niobium phosphide (NbP) [I4₁md], +1% isotropic strain within the (001) plane
functional: GGA-PBE
remark: without LO-TO splitting
maximum zone-center phonon frequency (no LO-TO splitting): 380 cm^-1
measured: unstrained NbP (non-centrosymmetric body-centred tetragonal (NbAs type), I41md): highest zone-centre phonon 389.2 cm⁻¹ (single crystal, 300 K, polarized micro-Raman)

Sr₂SnTiO₆ [Fm-3m]
functional: r²SCAN+rVV10
remark: doubtful: it includes the strain energy of another functional's geometry
ΔE (vs. P4/mmm phase): -9.65 meV/atom

RuIr [P-6m2]
functional: GGA-PBEsol
(ρλ)_ab: 5.114 10⁻¹⁶ Ω m²
product of resistivity and electron mean free path along the c direction: 4.699 10⁻¹⁶ Ω m²

V₃Fe₂PbO₈ [Ama2]
functional: r²SCAN
largest atomic spin magnetic moment: 3.680 μB